DFT results

With HSE06 hybrid DFT, we obtain for MoNi3 (space group Pmmn) (-2.4% biaxial strain in the (010) plane) a computed band gap of 0.00 eV.
Calculations on orthorhombic BiN₂F₅ (space group Immm) (+1.5% biaxial strain parallel to (100)) with PBEsol0 yield a computed minimum direct band gap of 5.377 eV.
With r2SCAN meta-GGA, we obtain for ScGaAl2N4 (space group Pm) (Pm order with 46% unlike pairs) an average volume per atom of 11.6 Å³ per atom.
With r2SCAN meta-GGA, we obtain for rhombohedral Ca₃MgC₄N₈ (space group R3̄m) a computed minimum direct band gap of 4.320 eV.
With Stillinger-Weber (force field), we obtain for orthorhombic Cd₈SeTe₇ (space group Pmm2) a compression modulus of 44 GPa.
Calculations on orthorhombic Cu₂CrSe₄ (space group Aem2) with mBEEF yield a computed band gap of 0.00 eV.
With DD-RSH-CAM, we obtain for orthorhombic C₄H₁₀N₂O₄ (space group P2₁2₁2₁) (-1.5% biaxial strain parallel to (001)) a computed band gap of 9.66 eV. Measurements on unstrained C4H10N2O4 (P212121) find an optical gap of 5.1 eV (single crystal, UV-vis absorbance and diffuse reflectance edge).
With optB86b-vdW, we obtain for TaW3S7Te (space group P3m1) an electronic DOS in a window of about ±0.4 eV centered on the Fermi energy of 0.224 states/eV per atom.